{"formula": "GaVO4 (gallium vanadium oxide)", "sg": "Pmc2_1", "xc": "PBE", "volume per atom [Å^3/atom]": 11.5}
{"formula": "MnCoTi2O6", "sg": "R3", "xc": "PET-OMat-S (machine-learned potential)", "remark": "not the ground state", "isotropic shear modulus μ (Hill approximation) [GPa]": 65.40, "Young's modulus E in the Hill approximation [GPa]": 172.7, "C11 [GPa]": 288.9, "C12 [GPa]": 144.3, "C13 [GPa]": 94.77, "C33 [GPa]": 224.3}
{"formula": "TiC (titanium carbide)", "sg": "P6_3/mmc", "case": "-1% (10-10) biaxial strain", "xc": "PET-OMat-S (machine-learned potential)", "strain energy [meV/atom]": 2.572, "average in-plane normal stress (+ tensile, − compressive) [GPa]": -3.289}
{"formula": "Al2NCl", "case": "2D slab", "xc": "HSE06@PBE", "calculated VBM–CBM gap [eV]": 3.44}
{"formula": "CoAgCu2 intermetallic", "sg": "C2/m", "xc": "EAM (force field)", "volume per atom [Å^3/atom]": 13.3}
{"formula": "InGaAlN3 (indium gallium aluminum nitride)", "sg": "Imm2", "case": "+2.4% (001) biaxial strain", "xc": "PET-OMat-S (machine-learned potential)", "volume per atom [Å^3/atom]": 12.9}
{"formula": "CdBa2GeO5", "sg": "Pmm2", "xc": "WC", "DOS near E_F (about ±0.2 eV) [states/eV per atom]": 0.151}
{"formula": "PbCaZr2O6 (lead calcium zirconium oxide)", "sg": "I-42m", "xc": "r²SCAN", "m_h* (harmonic average over directions) [m_0]": 1.317}
{"formula": "MnS (manganese sulfide)", "sg": "Cmc2_1", "case": "-1.5% uniaxial deformation along [100]", "xc": "PBEsol", "remark": "doubtful", "CBM effective mass [m_0]": 1.29}
{"formula": "WGeSi2O8", "sg": "P3", "xc": "MACE-MPA-0 (machine-learned potential)", "remark": "without LO-TO splitting", "highest optical phonon frequency at Γ [1/cm]": 1056}
{"formula": "tetragonal TiCaO3", "case": "+1.5% uniaxial deformation along [100]", "xc": "PET-MAD-S 1.6 (machine-learned potential)", "strain energy [meV/atom]": 1.936, "uniaxial stress (tension positive) [GPa]": 3.655}
{"formula": "MnFeNi intermetallic", "sg": "Cm", "case": "uniaxially strained by +1.5% along [010], zero transverse strain", "xc": "SevenNet-0 (machine-learned potential)", "strain energy [meV/atom]": 3.473, "uniaxial stress (tension positive) [GPa]": 6.561}
{"formula": "O3-ScNaO2", "case": "-1.5% (0001) biaxial strain", "xc": "PBEsol", "volume per atom [Å^3/atom]": 11.4, "measured": "unstrained ScNaO2 (R-3m): volume = 11.77 Å³/atom (diffraction)"}
{"formula": "YSc2In2N5 (yttrium scandium indium nitride)", "sg": "Imm2", "case": "+1% uniaxial deformation along [100]", "xc": "SevenNet-l3i5 (machine-learned potential)", "strain energy [meV/atom]": 1.017, "uniaxial stress (tension positive) [GPa]": 2.523}
{"formula": "AgTlI2", "sg": "I4/mcm", "case": "+0.5% biaxial strain in the (001) plane", "xc": "HSE06@PBE", "calculated lowest direct bandgap [eV]": 1.806}
{"formula": "Pt2Si (platinum silicide)", "sg": "P-62m", "case": "-4.5% (0001) biaxial strain", "xc": "MACE-MPA-0 (machine-learned potential)", "volume per atom [Å^3/atom]": 14.7, "measured": "unstrained Pt2Si (I4/mmm): volume = 15.49 Å³/atom (diffraction)"}
{"formula": "PtCd2", "sg": "Fm-3m", "xc": "PBE", "C44 [GPa]": 16.05}
{"formula": "ThGa", "sg": "Pnma", "case": "-0.75% uniaxial strain along [001]", "xc": "PBEsol", "DOS near E_F (about ±0.4 eV) [states/eV per atom]": 0.883, "strain energy [meV/atom]": 0.532, "uniaxial stress (tension positive) [GPa]": -0.930}
{"formula": "columbite-type SnO2", "xc": "PBE", "CBM effective mass [m_0]": 0.16, "measured": "SnO2 (P42/mnm): electron mass = 0.3 m_e (density-of-states)"}
{"formula": "WGeV", "sg": "I4mm", "xc": "PBE", "ρ [g/cc]": 11.55, "average distance from each atom to its closest neighbor [Å]": 2.670, "lattice parameter a [Å]": 3.251, "c-axis length [Å]": 8.362, "average V-site bond length (10 nearest neighbors) [Å]": 2.703}
{"formula": "AlBN2", "sg": "P3m1", "xc": "PET-OMat-S (machine-learned potential)", "volume per atom [Å^3/atom]": 8.4}
{"formula": "HgBr (mercury bromide)", "sg": "I4_1/amd", "xc": "PBE+D3(BJ)", "lowest optical phonon frequency at Γ (imaginary shown as negative) [1/cm]": -100.0}
{"formula": "YAlO3 (yttrium aluminum oxide)", "sg": "R-3", "case": "pressurized to 2 GPa", "xc": "AM05", "calculated lowest direct bandgap [eV]": 4.823}
{"formula": "TiTa2Al9 intermetallic", "sg": "Fmmm", "case": "(001) biaxial strain, ε_∥ = +1.5%, ε_⊥ = 0", "xc": "PBE", "DOS near E_F (about ±0.4 eV) [states/eV per atom]": 0.270}
{"formula": "HfPtSe4 (hafnium platinum selenide)", "sg": "C2/m", "case": "-2% (100) biaxial strain", "xc": "r²SCAN", "remark": "doubtful: the gap is so narrow that the bands may be crossed or inverted", "calculated VBM–CBM gap [eV]": 0.09}
{"formula": "Ti2TaNbAl12", "sg": "Pmmm", "case": "+2% uniaxial strain along [100]", "xc": "r²SCAN", "lattice parameter a [Å]": 3.900, "b-axis lattice constant [Å]": 7.590, "c-axis length [Å]": 8.548, "ρ [g/cc]": 4.551, "average distance from each atom to its closest neighbor [Å]": 2.720, "minimum first-shell distance around Al [Å]": 2.718}
{"formula": "MnFe2Ni9 intermetallic", "sg": "Cmmm", "xc": "MACE-MPA-0 (machine-learned potential)", "volume per atom [Å^3/atom]": 11.3}
{"formula": "Sr2Bi2O5 (strontium bismuth oxide)", "sg": "P2_1/c", "case": "at the lattice parameters of Ba2Bi2O5", "xc": "PBE", "remark": "doubtful", "m_h* (harmonic average over directions) [m_0]": 1.499}
{"formula": "TlBiMo2O6 (thallium bismuth molybdenum oxide)", "sg": "Pmm2", "case": "-1.5% (100) biaxial strain", "xc": "r2SCAN+rVV10", "DOS near E_F (about ±0.2 eV) [states/eV per atom]": 0.261, "average in-plane normal stress (+ tensile, − compressive) [GPa]": -6.055}
{"formula": "CoPd", "sg": "P-3m1", "xc": "PBE", "net spin moment [μ_B/atom]": 1.05, "measured": "CoPd (phase not stated): saturation moment per atom = 1.16 μB"}
{"formula": "cristobalite-type BPO4", "sg": "I-4", "xc": "PBE", "remark": "without LO-TO splitting", "highest optical phonon frequency at Γ [1/cm]": 1090}
{"formula": "SnSiGe2", "sg": "Pmm2", "case": "-1% biaxial strain in the (010) plane", "xc": "PET-OMAD-S (machine-learned potential)", "strain energy [meV/atom]": 1.953, "average in-plane normal stress (+ tensile, − compressive) [GPa]": -1.239}